DFT results

magnesium metastannate (space group No. 63)
functional: r2SCAN
formation energy: -2.2 eV per atom

LaZn4Ag2 (space group No. 139)
functional: PET-OMAD-S (machine-learned potential)
volume: 18 Å³ per atom

BeCd3Te2Se2 (space group Cmm2)
functional: HSE06
formation energy: -0.6 eV per atom

Zr3AuAl3Si2 (space group P-62m)
functional: PBEsol
remark: doubtful
resistivity at 300 K: 173 μΩ cm

Hf2CO (space group No. 123)
functional: r2SCAN
density of states within about 0.2 eV of the Fermi level: 0.324 states/eV per atom
mean Fermi velocity: 8.187 10⁵ m/s

Ta2ZrN3 (space group No. 46)
functional: PET-OMat-S (machine-learned potential)
bulk modulus: 267 GPa

BaSrZn4In2Ga2 (space group Amm2)
functional: PET-OMat-S (machine-learned potential)
formation energy: -0.3 eV per atom

LiMgSeCl (space group R3m)
functional: PBEsol
lowest optical phonon at the zone centre (negative if imaginary): 64.71 cm⁻¹
mean lattice thermal conductivity at 300 K: 4.954 W/(m K)
lattice thermal conductivity across the c axis at 300 K: 5.514 W/(m K)
lattice thermal conductivity along the c axis at 300 K: 3.834 W/(m K)
mean lattice thermal conductivity at 300 K with a single isotope of each element: 5.079 W/(m K)
mean electronic relative permittivity: 3.539

Al2NP (space group No. 160)
functional: rSCAN
volume: 15 Å³ per atom

W2Mo4RuIr (space group No. 47)
functional: LDA
density of states within about 0.2 eV of the Fermi level: 1.118 states/eV per atom

ordered Sc0.125Ga0.75Al0.125N (space group No. 111)
functional: GFN1-xTB (tight binding)
lowest optical phonon at the zone centre (negative if imaginary): 87.39 cm⁻¹

ordered Ga0.5Al0.5P0.5Sb0.5 (space group No. 160)
functional: LAK
formation energy: -0.4 eV per atom

EuMn2P2 (space group No. 164), on the lattice of EuMn2As2
functional: r2SCAN
remark: doubtful; without LO-TO splitting
highest zone-center phonon frequency: 253 cm⁻¹

barium metatantalate (space group No. 162), +3% biaxial strain in the (11-20) plane
functional: PBEsol
remark: without LO-TO splitting
highest zone-center phonon frequency: 750 cm⁻¹

Ca3Ir2Au (space group No. 123)
functional: MACE-MPA-0 (machine-learned potential)
shear modulus (Hill average): 26.68 GPa
Young's modulus (Hill average): 70.65 GPa
elastic constant C11: 88.62 GPa
elastic constant C12: 50.41 GPa
elastic constant C13: 58.00 GPa
elastic constant C33: 93.50 GPa

hexagonal perovskite Ba5Nb4O15
functional: HSE06
calculated smallest direct gap: 4.183 eV
lab value: smallest direct gap = 3.9 eV (powder, diffuse reflectance)